Computed values

* actinium iodide (space group P63/m): r2SCAN+D4 static permittivity 9
* hcp nickel (space group P63/mmc): r²SCAN density of states within about 0.2 eV of the Fermi level 1.827 states/eV per atom, spin polarisation near the Fermi level -85.37 %, largest spin moment on one atom 0.785 μB [expt.: Ni (fcc, Fm-3m): ordered moment 0.6 μB (for Ni, 0 K, neutron diffraction)]
* FeGeSSe (space group Pmc21): MACE-MPA-0 (machine-learned potential) (remark: not the ground state) volume 20 Å³ per atom
* InScN2 (space group P3m1): GW (G0W0 from PBE) calculated band gap 2.1 eV
* orthorhombic calcium chloride (space group Pnnm): PBEsol (remark: doubtful: the cell may not be fully relaxed) lattice constant a 6.278 Å, lattice constant b 6.395 Å, density 2.223 g/cm³ [expt.: a = 6.24, c = 4.2 Å (on the paper's own axes), density 2.15 g/cm³ (hydrophilite)]
* ZrSiC2 (space group R3m): PET-OMat-S (machine-learned potential) bulk modulus 153 GPa
* Cd7S5Se2 (space group I-4m2), shear strain of +1.12% between the [001] and [110] directions: PBEsol mean distance to the nearest neighbour 2.545 Å, shortest distance from S to its first shell of neighbours 2.530 Å, longest distance from S to its first shell of neighbours 2.535 Å
* LaLuO3 (space group R-3c), at 4 GPa: PBEsol hole mass (harmonic mean over directions) 0.919 m_e
* TiTa2W3 (space group P2/m), +2.4% biaxial strain in the (100) plane: LAK density of states within about 0.2 eV of the Fermi level 0.895 states/eV per atom
* HfZr3O8 (space group C2/c): MACE-MPA-0 (machine-learned potential) energy of formation -3.5 eV per atom
* Ta (space group Im-3m): PBEsol density of states within about 0.2 eV of the Fermi level 1.308 states/eV per atom, mean Fermi velocity 6.102 10⁵ m/s, shear modulus (Hill average) 71.60 GPa, Young's modulus (Hill average) 192.7 GPa, elastic constant C11 289.4 GPa, elastic constant C12 167.2 GPa [expt.: shear modulus 68.65 GPa, Young's modulus 186.2 GPa (bcc), C11 266 GPa (single crystal, 298 K, ultrasonic pulse superposition), C12 160.9 GPa (single crystal, 298 K, ultrasonic pulse superposition)]
* HfZr3Se8 (space group P-43m), under an applied pressure of 1 GPa: GFN1-xTB (tight binding) calculated smallest direct gap 0.465 eV
* Ge3CO8 (space group Cmmm): PBEsol volume 9 Å³ per atom
* Ga2NAs (space group P3m1), shear strain of +4.5% between the [11-20] and [1-100] directions: PBE mean distance to the nearest neighbour 2.133 Å, shortest distance from Ga to its first shell of neighbours 1.964 Å, longest distance from Ga to its first shell of neighbours 2.450 Å
* In2YAlN4 (space group Pm): PBEsol mean electron mass 0.12 electron masses
* TaZr2MoB8 (space group Pmmm): PBEsol density of states within about 0.4 eV of the Fermi level 0.282 states/eV per atom